Calculated properties

| Formula | Space group | System | Method | Remark | Result | lab value |
|---|---|---|---|---|---|---|
| Zn₅Hg₃S₈ | P3m1, no. 156 | - | AM05 | - | CBM effective mass 0.10 m0 | - |
| Y2ZrScP2 | Immm | +0.8% biaxial strain in the (001) plane | PET-OMAD-S (machine-learned potential) | - | V/N 20.3 A^3/atom | - |
| Na₂CdCl₂Br₂ | I4/mmm, no. 139 | - | PBE0 | - | lowest q = 0 optical phonon frequency ν_opt (minus sign if imaginary) -83.67 1/cm | - |
| TiAlMoNi | Cmm2, no. 35 | - | DFT (PBEsol) | - | DOS within ~0.4 eV of EF 0.862 states/eV per atom; Γ-point frequency of the computational cell's topmost phonon branch 344.3 1/cm | - |
| Cd₂AsI | I4̄2d, no. 122 | - | DFT-LDA | - | formation energy from the elements -0.36 eV atom⁻¹ | - |
| CaSr₃S₄ | P4/mmm, no. 123 | +3% biaxial strain in the (100) plane | r2SCAN meta-GGA | without LO-TO splitting | highest Γ-point phonon frequency 260 1/cm | - |
| Pb7S2SeTe4 | R3m | - | r2SCAN meta-GGA | without LO-TO splitting | highest Γ-point phonon frequency 206 1/cm | - |
| SrCuPtGa₂ | I4̄m2, no. 119 | - | optPBE-vdW | - | V/N 20.4 A^3/atom | - |
| TaIr | P4/mmm, no. 123 | +1% uniaxial strain along [100] | LAK | - | V/N 16.4 A^3/atom | unstrained TaIr (Pmma): volume = 15.47 Å³/atom (diffraction) |
| Ba₃PbSbSe₂Br | Immm, no. 71 | - | PET-OMAD-S (machine-learned potential) | - | V/N 35.9 A^3/atom | - |
| Pt₃Se₄TeS | Cm, no. 8 | - | rVV10 | - | formation energy from the elements -0.36 eV atom⁻¹ | - |
| Pt₅SiAs | P4/mmm, no. 123 | - | r2SCAN meta-GGA | without LO-TO splitting | highest Γ-point phonon frequency 231 1/cm | - |
| Bi₂AsN | P4/mmm, no. 123 | on the lattice of Y2AsN | DFT (PBEsol) | - | lowest q = 0 optical phonon frequency ν_opt (minus sign if imaginary) -217.1 1/cm | - |
| vacancy-ordered double perovskite rubidium hexachlorostannate | Fm3̄m, no. 225 | -1% uniaxial strain along [001] | G0W0+BSE | - | electron–hole binding energy of the lowest direct excitonic state 1.345 eV; refractive index n at 589 nm with electron-hole interaction 1.700 | unstrained Rb2SnCl6 (Fm-3m): refractive index = 1.665 (powder, at 589 nm, grain immersion in white light) |
| tantalum disilicide | Fddd, no. 70 | +6.75% shear strain between [100] and [001] | HSE06 hybrid DFT | - | lowest q = 0 optical phonon frequency ν_opt (minus sign if imaginary) 146.1 1/cm | - |
| Li₃H₃As₂ | Pm, no. 6 | - | r2SCAN meta-GGA | - | calculated density 2.251 g/cc; mean distance to the closest neighbouring atom 1.866 Å; lattice parameter a 4.833 Å; lattice parameter b 4.464 Å; lattice parameter c 5.940 Å; cell angle beta (conventional cell) 91.61 ° | - |
| Hg₅S₂Se₂Te | R3m, no. 160 | - | r2SCAN meta-GGA | - | calculated density 7.681 g/cc; mean distance to the closest neighbouring atom 2.627 Å; lattice parameter a 4.351 Å; lattice parameter c 53.51 Å; ⟨d⟩ from the Hg site to its 4 NNs 2.672 Å | - |
| IrAl7 | Pmmm | - | HSE12s | - | DOS within ~0.2 eV of EF 0.264 states/eV per atom | - |
| Ga₄AlSb₄As | Imm2, no. 44 | - | DFT (PBEsol) | - | V/N 27.5 A^3/atom | - |
| Sc₃GaN₄ | Pmmn, no. 59 | on the lattice of Sc3InN4 | AM05 | - | theoretical Eg 0.42 eV | - |
| YScW₁₀ | C2/m, no. 12 | - | DFT (PBEsol) | - | theoretical Eg 0.00 eV | - |
| Ag2LiGaF6 | Fm-3m | - | DFT (PBEsol) | - | CBM effective mass 0.44 m0 | - |
| TiCuGe | P4/nmm, no. 129 | on the lattice of ZrCuGe | DFT (PBEsol) | - | DOS within ~0.2 eV of EF 0.598 states/eV per atom; polarization-averaged intraband plasma energy 3.740 eV; ħω_p,ab 3.760 eV; c-axis Drude plasma frequency 3.699 eV; mean ρ0 × λ over crystal directions 14.23 10⁻¹⁶ Ω m²; ρλ figure of merit for basal-plane transport 14.77 10⁻¹⁶ Ω m² | - |
| MnFeCoSi | F-43m | - | DFT (PBEsol) | - | calculated density 7.751 g/cc; mean distance to the closest neighbouring atom 2.396 Å; lattice parameter a 5.534 Å; ⟨d⟩ from the Mn site to its 8 NNs 2.396 Å | a = 5.658 Å (polycrystal, 295 K, X-ray diffraction) |